At the rVV10 level, C4H10N2O4 [P212121] shows a frequency of the lowest Γ-point optical mode (negative values denote imaginary frequencies) of 54.21 cm^-1.

According to HSE06, tetragonal SbGaO<sub>2</sub>Se [P4mm, No. 99] (+1.5% biaxial strain in the (001) plane) has a photon energy at which the absorption coefficient reaches 10 μm⁻¹ of 3.008 eV, an optical reflectivity at a wavelength of 589 nm of 24.43 %, a refractive index at a wavelength of 589 nm of 2.955, a k (589 nm) of 0.000, a refractive index at a wavelength of 193 nm of 1.948 and a k (193 nm) of 1.857.

At the MACE-MPA-0 (machine-learned potential) level, orthorhombic Ti<sub>5</sub>P<sub>6</sub> [Cmmm, No. 65] shows a frequency of the lowest Γ-point optical mode (negative values denote imaginary frequencies) of -126.8 cm^-1.

According to rSCAN, Co3Mo2Al [P4/mmm] has a density of states N(E) averaged over approximately E<sub>F</sub> ± 0.2 eV of 0.425 states/eV per atom.

According to HSE06+D3(BJ), orthorhombic SbB<sub>2</sub>NAs<sub>2</sub> [Imm2, No. 44] has a theoretical bandgap of 0.00 eV.

At the BEEF-vdW level, Hf2MoPt [P4/mmm] shows a second-order elastic constant C<sub>13</sub> of 113.3 GPa, a second-order elastic constant C<sub>33</sub> of 277.9 GPa, a second-order elastic constant C<sub>44</sub> of 62.71 GPa, a ν<sub>H</sub> of 0.326, a longitudinal sound speed in the polycrystalline material of 4.219 km s⁻¹ and a v<sub>t</sub> (polycrystal) of 2.144 km s⁻¹.

According to MS1, tetragonal PtNi<sub>2</sub>Ga [I-4m2, No. 119] (at 2.5 GPa) has a density of states N(E) averaged over approximately E<sub>F</sub> ± 0.2 eV of 1.308 states/eV per atom and an average Fermi velocity of 2.167 10⁵ m/s.

According to LDA, Cd4N2Se [Cmcm] has a density of states N(E) averaged over approximately E<sub>F</sub> ± 0.4 eV of 0.111 states/eV per atom.

According to rVV10, orthorhombic C<sub>14</sub>H<sub>9</sub>I [Pnma, No. 62] has a frequency of the lowest Γ-point optical mode (negative values denote imaginary frequencies) of 19.32 cm^-1.

According to PBEsol+DMFT, trigonal SnTaMoS<sub>6</sub> [P3m1, No. 156] (at 1.5 GPa) has a maximum dynamically screened moment of a d shell in the paramagnetic state of 0.218 Bohr magnetons, a largest equal-time local magnetic moment of any d shell of 1.845 Bohr magnetons and an effective mass enhancement of 1.086.

At the HSE12s level, FeB [P-6m2] (+0.75% uniaxial strain along [1-100]) shows a cell volume per atom of 7.7 A^3/atom. When unstrained FeB (Pnma) is measured, the volume is 8.23 Å³/atom (300 K, diffraction).

According to PET-OMat-S (machine-learned potential), Mn2MoN [R-3m] (remark: not the ground state) has a frequency of the lowest Γ-point optical mode (negative values denote imaginary frequencies) of 71.78 cm^-1.

At the PBEsol level, rhombohedral CsLaOTe [R3m, No. 160] shows an E<sub>f</sub> of -1.88 eV/atom.

According to BEEF-vdW, Zr2Pt2Te3Se5 [Pm] (-0.8% uniaxial strain along [010]) (remark: doubtful: the gap is so narrow that the bands may be crossed or inverted) has a theoretical direct gap E<sub>g</sub>,dir of 0.147 eV.

According to PBEsol, triclinic Ba<sub>2</sub>Cu<sub>2</sub>Cd<sub>2</sub>Te<sub>5</sub> [P1, No. 1] has a relative energy vs. C2/m ordering of 36.95 meV per atom.

According to MACE-MPA-0 (machine-learned potential), rhombohedral Ti<sub>7</sub>In<sub>4</sub> [R-3m, No. 166] (+1% uniaxial strain along [0001], other dimensions held) has an energy relative to the unstrained structure of 1.030 meV per atom and a tension-positive uniaxial stress of 1.691 GPa.

At the r2SCAN level, hexagonal Au<sub>2</sub>SnBi [P-6m2, No. 187] (P-6m2 order with 100% unlike pairs) shows a cell volume per atom of 24.5 A^3/atom.

At the HSE06 level, monoclinic Zn<sub>4</sub>S<sub>2</sub>SeTe [C2, No. 5] shows a cell volume per atom of 22.8 A^3/atom.

According to PET-OMat-S (machine-learned potential), tetragonal CrCu<sub>3</sub> [I4/mmm, No. 139] has a K<sub>0</sub> of 117 GPa.

At the PET-OMAD-S (machine-learned potential) level, Cd5SnSe4Te2 [Pmm2] shows a cell volume per atom of 24.8 A^3/atom.

At the PBEsol level, monoclinic Cd<sub>2</sub>HgZnS<sub>4</sub> [Pm, No. 6] (+3% biaxial strain in the (001) plane, other dimensions held) shows a hole eff. mass (directional harmonic avg.) of 0.268 m_0, an energy relative to the unstrained structure of 16.69 meV per atom and a mean in-plane stress (negative in compression) of 3.788 GPa.

At the r2SCAN level, triclinic Mg<sub>4</sub>TiSnO<sub>8</sub> [P-1, No. 2] (-1.5% biaxial strain in the (001) plane) shows a cell volume per atom of 11.9 A^3/atom.

According to rev-vdW-DF2, Hf2PtS2Se4 [Cm] (-1% uniaxial strain along [001]) has a theoretical direct gap E<sub>g</sub>,dir of 0.866 eV.

At the GW (G0W0 from PBE) level, orthorhombic HgCl<sub>2</sub> [Pnma, No. 62] (+1.5% biaxial strain in the (100) plane) shows a theoretical direct gap E<sub>g</sub>,dir of 5.223 eV. Experimentally, unstrained HgCl2 (Pnma) has an optical gap of 4.45 eV (300 K, optical absorption edge).

According to PET-OMat-S (machine-learned potential), cubic La<sub>3</sub>FeIn [Pm-3m, No. 221] (remark: without LO-TO splitting) has a highest optical phonon frequency at Γ of 100 cm^-1.

According to rev-vdW-DF2, trigonal S [P3<sub>2</sub>21, No. 154] (+1% uniaxial strain along [0001]) (remark: doubtful: it relaxed to a cell whose proportions differ from the given one's by over 8%) has a theoretical direct gap E<sub>g</sub>,dir of 1.800 eV.

At the r2SCAN0 level, monoclinic Ba<sub>4</sub>Sr<sub>3</sub>MgSi<sub>4</sub> [Pm, No. 6] shows a theoretical bandgap of 1.26 eV.

According to PBEsol+U, cubic Rb<sub>2</sub>MnCl<sub>6</sub> [Fm-3m, No. 225] (spins up-up-down-down) has a theoretical bandgap of 0.71 eV.

At the r2SCAN level, trigonal CsFeO<sub>6</sub>I [P312, No. 149] (at 5 GPa) shows a unit-cell edge length a of 4.963 Å, a length of lattice vector c of 6.477 Å, a crystal density of 4.947 g/cm^3, an avg. NN distance r<sub>NN</sub> of 1.984 Å and an average Cs-site bond length (6 nearest neighbors) of 2.896 Å.

According to vdW-DF, orthorhombic Sr<sub>4</sub>AgCu<sub>3</sub> [Pmm2, No. 25] (-1% uniaxial strain along [100]) has a density of states N(E) averaged over approximately E<sub>F</sub> ± 0.2 eV of 0.548 states/eV per atom.

According to r2SCAN, hexagonal BaAlBO<sub>3</sub>F<sub>2</sub> [P6<sub>3</sub>/m, No. 176] (at 12 GPa) (remark: doubtful: two programs disagree under PBEsol) has a hole eff. mass (directional harmonic avg.) of 3.709 m_0.

According to BEEF-vdW, tetragonal Mn<sub>2</sub>FeCoC<sub>4</sub> [I-4, No. 82] (on the lattice of Mn2FeCoN4) has a magnetic moment per atom of 0.12 μB per atom.